Compound  Symmetry  lab value  Functional  V/N [Å³ per atom]
Li₈Fe₄O₁₁  P1  -  r2SCAN+U+rVV10  9
TiRhSi  Pnma  -  r2SCAN meta-GGA  14
TlMgSbO₄·6H₂O  Pmn2₁  -  r2SCAN+rVV10  10
NaTi(HPO₄)(PO₄)  Pc  -  r2SCAN+U  11
K2Sn2S5  C2/c  -  r2SCAN+rVV10  26
K₂SrCdP₂  Pmc2₁  -  r2SCAN meta-GGA  27
AgMg₂AlTe₄  I4̄2m  -  HSE06 hybrid DFT  32
Cu2AlBS4  I-4  -  r2SCAN meta-GGA  16
Zr₄In₂N  I4₁/amd  -  DFT (PBEsol)  19
AcFeO₃  Pm3̄m  -  r2SCAN+U  13
Sn3S4  C2/m  -  r2SCAN+rVV10  24
ScNbSb  I4/mmm  -  r2SCAN meta-GGA  21
CuSc₂Se₄  Fd3̄m  -  r2SCAN+rVV10  23
BaSe₂S  P2₁  -  r2SCAN+rVV10  27
Er7FeI12  R-3  -  r2SCAN meta-GGA  37
2H-SnS₂  -  -  HSE06+D3  22
TiW₇  P4/mmm  -  optB86b-vdW  16
AuGaTe2  Ibam  -  r2SCAN+rVV10  29
GdCo₁₂B₆  R3̄m  -  r2SCAN meta-GGA  10
YCuW₂O₈  P2/c  volume = 12.21 Å³/atom (diffraction)  r2SCAN0  12
Ag₂GaBS₄  I4̄  -  r2SCAN meta-GGA  19
Fe7Ni  Im-3m  -  r2SCAN meta-GGA  12
Sr₂GaGeN  P2₁/m  -  r2SCAN meta-GGA  23
ZrNiAl-type ScRuSi  -  -  r2SCAN meta-GGA  15